Simulation summary

According to DD-RSH-CAM, MnFrCl3 (P63/mmc) has a calculated widest gap near the Fermi level of 7.128 eV, a calculated gap between filled and empty levels of 7.128 eV and a largest spin moment on one atom of 4.670 μB.

According to LDA, a neutral Sn-on-Si antisite in ordered Sn0.25Ge0.25Si0.5O2 (P-4) (supercell size: 24 atoms) has a calculated widest gap near the Fermi level of 3.265 eV and a calculated gap between filled and empty levels of 3.265 eV.

At the SOGGA11-X level, neutral Kr at an interstitial site in PdCs2TeO6 (P-3m1) (supercell size: 30 atoms) shows a calculated widest gap near the Fermi level of 5.726 eV and a calculated gap between filled and empty levels of 5.726 eV.

Experiment gives undoped ZnCu2SiS4 (wurtz-stannite, Pmn21) a band gap of 2.97 eV (300 K, indirect). At the HSE06 level, a substitutional I impurity at the S site (site 2 of 3) in ZnCu2SiS4 (Pmn21) (substituted fraction x = 1/16) shows a calculated widest gap near the Fermi level of 1.358 eV, a calculated gap between filled and empty levels of 0.818 eV, a net spin moment of the cell of 1 μB and a largest spin moment on one atom of 0.250 μB.

At the optB88-vdW level, PtRb2Te2 (C2/m) shows a calculated widest gap near the Fermi level of 0.858 eV and a calculated gap between filled and empty levels of 0.858 eV.

Measurements on undoped GaLaO3 (Pnma) find a band gap of 4.4 eV. At the HSE06 level, a substitutional Ir impurity at the Ga site in rhombohedral GaLaO3 (R-3c) (substituted fraction x = 1/8) shows a calculated widest gap near the Fermi level of 4.038 eV and a calculated gap between filled and empty levels of 4.038 eV.

According to HSE06, AlGa5P5As (P3m1) has a calculated widest gap near the Fermi level of 1.873 eV and a calculated gap between filled and empty levels of 1.873 eV.

Measurements on AlN (phase not stated) find a band gap of 6.2 eV (extrapolated to 0 K, Varshni fit). At the WC level, AlN (Fm-3m) shows a calculated widest gap near the Fermi level of 4.663 eV and a calculated gap between filled and empty levels of 4.663 eV.

At the rMS-RPBEl level, HfSc6MgN8 (C2/m) shows a calculated widest gap near the Fermi level of 0.493 eV and a calculated gap between filled and empty levels of 0.493 eV.

At the r2SCAN+D3(BJ) level, ordered In0.5Ga0.5P0.25As0.75 (Cmm2) shows a calculated widest gap near the Fermi level of 0.604 eV and a calculated gap between filled and empty levels of 0.604 eV.

At the PBEsol level, a substitutional P impurity at the S site (site 2 of 2) in ScCsS2 (R3m) (substituted fraction x = 1/14) shows a calculated widest gap near the Fermi level of 1.163 eV and a calculated gap between filled and empty levels of 0.000 eV.

As measured, YLiF4 (I41/a) has a band gap of 10.0 eV (scheelite). At the r2SCAN+D3(BJ) level, YLF (YLiF4) shows a calculated widest gap near the Fermi level of 8.976 eV and a calculated gap between filled and empty levels of 8.976 eV.

At the HSE06 level, a substitutional Ga impurity at the Cd site (next to 3 S and 1 Se) in Zn4Cd2S5Se (Pm) (substituted fraction x = 1/4) shows a calculated widest gap near the Fermi level of 1.950 eV and a calculated gap between filled and empty levels of 0.000 eV.

According to r2SCAN+rVV10, a neutral Ag-on-Ti antisite in TiAg2K2S4 (C222) (supercell size: 36 atoms) has a calculated widest gap near the Fermi level of 1.814 eV and a calculated gap between filled and empty levels of 0.000 eV.

According to HSE06, a neutral O vacancy defect (2-fold site) in BaO8Cl2 (Fddd) (supercell size: 44 atoms) has a calculated widest gap near the Fermi level of 7.445 eV and a calculated gap between filled and empty levels of 7.445 eV.

At the DSH level, a neutral O vacancy defect in PdCaSeO6 (P312) (supercell size: 27 atoms) shows a calculated widest gap near the Fermi level of 3.474 eV and a calculated gap between filled and empty levels of 3.474 eV.